Compound; Space group; Case; Functional; Volume [Å³ per atom]; expt.
diamond-cubic Ge; Fd-3m; -; DFT (r2SCAN); 22.9; volume 22.64 Å³/atom (298 K, diffraction)
AlIn₃P₂As₂; Cm; ε_biax = +1.5% in the (100) plane; CHGNet 0.3.0 (machine-learned potential); 26.3; -
AlInMgO₄; R3m; -; DFT (r2SCAN); 11.1; -
NiTi austenite; -; -; DFT (PBE); 13.6; NiTi (P21/m): volume 13.69 Å³/atom (diffraction)
ordered Ga₀.₅Al₀.₅; Pm3̄m; -; SCAN; 16.8; -
Hg6Si2O7; C2/m; +0.8% uniaxial strain along [100]; PBE+D3(BJ); 17.3; unstrained Hg6Si2O7 (C2/m): volume 16.74 Å³/atom (diffraction)
cubic Ti₂C; -; ε_biax = -0.8% in the (110) plane; GFN1-xTB (tight binding); 12.6; -
rhombohedral CsGeCl₃; -; ε_biax = +0.75% in the (0001) plane; WC; 29.3; -
ZrHfSr₂O₆; Fm3̄m; at 10 GPa; PET-OMAD-S+D3(BJ) (machine-learned potential); 13.0; -
Ni₆PtCo; Fm3̄m; -; DFT (PBEsol); 11.1; -
Mo; Im3̄m; -; DFT (PBE); 15.8; volume 15.57 Å³/atom (diffraction)
GaIn₃As₃Sb; Amm2; -; r²SCAN+D3(BJ)-ATM; 28.4; -
TiWCN; P2/m; -; PET-OMat-S (machine-learned potential); 10.0; -
TaLiO₃; C2/c; ε_biax = -2% in the (100) plane; DFT (PBE); 12.1; unstrained TaLiO3 (R3c): volume 10.56 Å³/atom (diffraction)
Au₂Sb; Fd3̄m; -; PET-MAD-S 1.6 (machine-learned potential); 20.8; -
rock-salt GeS; -; -; DFT (PBEsol); 19.0; GeS (Pnma): volume 20.48 Å³/atom (diffraction)
Zr₂LaKO₆; I4̄2m; at 1.5 GPa; DFT (PBE); 14.0; -
CoCeO₃; R3̄c; -; DFT (PBEsol); 10.6; -
InZnScO₄; R3m; -; DFT (PBEsol); 12.6; -
antiperovskite AlTi₃N; -; [110] axis strained uniaxially by +1.5%; RPBE; 14.4; -
cubic GeTe; Fm3̄m; -; DFT (PBEsol); 25.7; volume 27.27 Å³/atom (diffraction)
SnGeSi6; P-42m; at 2 GPa; SevenNet-0 (machine-learned potential); 21.6; -
GeSiN₂O; Cc; ε_biax = +1.5% in the (010) plane; DFT (PBEsol); 13.2; -
Hg₂Zn₂SeTe₃; Pmm2; -; DFT (PBE); 31.5; -